monoclinic Cu2Ga7Sr3 (space group C2/m) was studied in DFT (PBEsol), where its volume equals 19.6 Å³/atom.
tetragonal BiCa4ITe2 (space group I4/mmm) was studied in DFT (r2SCAN), where its volume equals 33.5 Å³/atom.
HfZrWIr (space group F-43m) was studied in DFT (PBEsol), where its volume equals 17.4 Å³/atom.
MoOBrCl3 (space group P1) was studied in r2SCAN+rVV10, where its volume equals 23.7 Å³/atom.
Within PET-OMat-S (machine-learned potential), cubic AgS8Sc5 (space group F-43m) is found to have a volume of 22.3 Å³/atom.
Within DFT (PBEsol), orthorhombic AuRbSe (space group Cmcm) is found to have a volume of 31.9 Å³/atom. Experiment gives it a volume of 31.76 Å³/atom (diffraction).
tetragonal GeZr2 (space group I4/mmm) was studied in DFT (r2SCAN), where its volume equals 20.0 Å³/atom.
hexagonal Pd6Sb2Sn (space group P-62m) was studied in DFT (PBEsol), where its volume equals 16.7 Å³/atom.
hexagonal CuGa2Ti6 (space group P-62m) was studied in HSE12, where its volume equals 15.9 Å³/atom.
La3Ga4 (space group Immm) was studied in BLYP, where its volume equals 28.0 Å³/atom.
tetragonal Li2RuZr3 (space group P4/mmm) was studied in mBEEF, where its volume equals 17.9 Å³/atom.
Within SevenNet-0 (machine-learned potential), monoclinic BrCsHgI2 (space group P21/m) (remark: doubtful: it relaxed to a cell whose proportions differ from the given one's by over 8%) is found to have a volume of 52.9 Å³/atom.
monoclinic Ba3HgP4Zn (space group Cm) was studied in vdW-DF-C09, where its volume equals 26.0 Å³/atom.
monoclinic Nb2O5 (niobium(V) oxide) (space group C2/m) was studied in MACE-MPA-0 (machine-learned potential), where its volume equals 19.2 Å³/atom. Measurements on Nb2O5 (C2/c) find a volume of 11.91 Å³/atom (diffraction).
Within DFT (PBEsol), hexagonal Al3IrMg2 (space group P63/mmc) is found to have a volume of 16.6 Å³/atom.
Within DFT (r2SCAN), tetragonal CoNi4Pt4 (space group I4/mmm) is found to have a volume of 13.0 Å³/atom.